{"formula": "TeSe2", "sg": "No. 5", "xc": "r²SCAN+D3(BJ)", "formation energy [eV/atom]": -0.01}
{"formula": "BeZn3Se2Te2", "sg": "No. 25", "xc": "GGA-PBEsol", "static dielectric constant": 10.5}
{"formula": "CaMgHgF6", "sg": "Imm2", "xc": "SevenNet-l3i5 (machine-learned potential)", "volume [Å³/atom]": 13.2}
{"formula": "α-Ti", "sg": "P63/mmc", "case": "+1.2% biaxial strain in the (10-10) plane", "xc": "vdW-DF", "volume [Å³/atom]": 18.1, "expt.": "unstrained Ti (P63/mmc): volume 17.64 Å³/atom (diffraction)"}